First-principles data

Formula; Space group; Case; Theory; Remark; Result; experiment
tetragonal MgVPCl; No. 123; -1.5% biaxial strain in the (001) plane; DFT (PBEsol); -; largest spin moment on one atom 2.478 μB; -
TaWMo3As5; P3m1; -; PET-OMAD-S (machine-learned potential); -; volume 16.0 Å³ per atom; -
trigonal WMoS₂Se₂; No. 156; -2% biaxial strain in the (0001) plane; PBE+D3(BJ); -; volume 17.9 Å³ per atom; -
orthorhombic TiTaAl₆; No. 65; +3% biaxial strain in the (010) plane; EAM (force field); doubtful: it relaxed to a cell whose proportions differ from the given one's by over 8%; volume 17.0 Å³ per atom; -
tetragonal CaCl₂; No. 136; at 1.5 GPa; SCAN; -; mean electron effective mass 0.84 electron masses; -
orthorhombic Cd₃HgS₂Se₂; No. 25; -; PBE+D3(BJ); without LO-TO splitting; highest zone-center phonon frequency 269 cm⁻¹; -
orthorhombic Ta₄NbN₅; No. 38; -3% biaxial strain in the (001) plane, other dimensions held; DFT (PBE); -; "energy relative to the unstrained cell 57.48 meV/atom; mean in-plane stress, positive in tension -29.79 GPa"; -
tetragonal HgSnSTe; No. 123; -; DFT-LDA; -; volume 25.2 Å³ per atom; -
tetragonal HfZr₃S₈; No. 121; -; DFT (PBE); -; formation energy -1.36 eV per atom; -
rhombohedral ScIn₂AlO₆; No. 146; -; MACE-MPA-0 (machine-learned potential); -; bulk modulus 167 GPa; -
trigonal ScTlMo₂O₈; No. 164; +2.4% uniaxial strain along [0001]; DFT (PBEsol); doubtful; mean electron effective mass 1.31 electron masses; -
rocksalt CdTe; -; -; DFT (PBE); -; volume 29.0 Å³ per atom; CdTe (F-43m): volume = 34.01 Å³/atom (diffraction)
monoclinic TiHf₂TaO₈; No. 3; -; MACE-MPA-0 (machine-learned potential); -; "shear modulus (Hill average) 41.66 GPa; Young's modulus (Hill average) 115.1 GPa; Poisson's ratio (Hill average) 0.381; longitudinal speed of sound in a polycrystal 5.420 km/s; transverse speed of sound in a polycrystal 2.377 km/s; elastic Debye temperature 336.4 K"; -
trigonal SiSSe; No. 156; -; r2SCAN+rVV10; -; hole mass (harmonic mean over directions) 0.584 m_e; -
rocksalt TiN; -; -; TPSS; -; "density of states within about 0.2 eV of the Fermi level 0.418 states/eV per atom; mean Fermi velocity 7.141 10⁵ m/s"; -
fcc Al; -; at 1.5 GPa; DFT (PBE); -; "density of states within about 0.2 eV of the Fermi level 0.382 states/eV per atom; mean Fermi velocity 14.90 10⁵ m/s"; -